Calculated properties

We ran DFT-PBEsol on EuPtAlZn2 [Imm2] and found that its total DOS at the Fermi energy is 0.721 states/eV per atom, its spin polarization near the Fermi level is 33.08 % and its largest on-site spin moment is 6.647 Bohr magnetons.

When trigonal PbSi5 [#156] is calculated with PET-OMat-S (machine-learned potential), the volume per atom is 23.4 Å3/atom.

When monoclinic BaSrTi2O6 [#8] (biaxial ε_∥ = +3%, (001) plane) is calculated with rigid-ion Morse (force field) (remark: doubtful), the volume per atom is 12.8 Å3/atom.

When tetragonal SrAl2HfO6 [#123] is calculated with GW (G0W0@PBE), the calculated band gap is 3.63 eV.

When trigonal WMoN2 [#156] (biaxial ε_∥ = -2%, (10-10) plane) is calculated with DFT-PBE, the DOS within ~0.2 eV of E_F is 0.686 states/eV per atom and the mean biaxial stress (tension positive) is -7.226 GPa.

When rhombohedral Pb2Zn2SeTe3 [#160] is calculated with PET-OMAD-S (machine-learned potential) (remark: without LO-TO splitting), the maximum zone-center phonon frequency (no LO-TO splitting) is 191 1/cm.

When cubic AlGaAs2 [#216] is calculated with DFT-r2SCAN (remark: doubtful: it includes the strain energy of another functional's geometry), the ΔE relative to the P-4m2 configuration is -0.922 meV atom⁻¹.

When rock-salt ZrC [Fm-3m] is calculated with DFT-PBEsol, the density is 6.739 g/cc, the mean nearest-neighbor separation is 2.334 Å, the unit-cell parameter a is 4.668 Å and the average distance from the Zr site to its 6 nearest neighbors is 2.334 Å. In the lab, it shows a density of 6.66 g/cm³ (face-centred cubic, theoretical density) and a = 4.696 Å (polycrystal, 97.3% dense, XRD with Si internal standard).

We ran DFT (LDA) on trigonal Ge2As2Te5 [#164] (P = 0.5 GPa) and found that its volume per atom is 26.1 Å3/atom.

We ran DFT-PBEsol on hexagonal RuPt [#187] and found that its DOS within ~0.2 eV of E_F is 1.355 states/eV per atom and its average Fermi velocity is 3.654 10⁵ m/s.

When trigonal PbHgSSe [#156] is calculated with PBE0, the calculated direct band gap is 1.534 eV.

When B2 HfIr is calculated with BLYP (remark: doubtful), the DOS within ~0.2 eV of E_F is 1.005 states/eV per atom and the average Fermi velocity is 5.046 10⁵ m/s.

We ran rSCAN on orthorhombic YNbCoAu [#38] and found that its DOS within ~0.2 eV of E_F is 0.471 states/eV per atom and its average Fermi velocity is 3.795 10⁵ m/s.

When cubic Sr2GaVO6 [#225] is calculated with DFT-PBE (remark: doubtful), the hole conductivity effective mass (directional harmonic mean) is 1.151 mₑ.

We ran MACE-MPA-0 (machine-learned potential) on trigonal WMoS3Se [#156] (remark: doubtful: it includes the strain energy of another functional's geometry) and found that its ΔE_f is -0.74 eV/atom.

We ran GW (G0W0@PBE) on tetragonal TlGaTe2 [#140] and found that its calculated band gap is 1.10 eV. As measured, it has a band gap of 0.84 eV (thermal gap from electrical transport).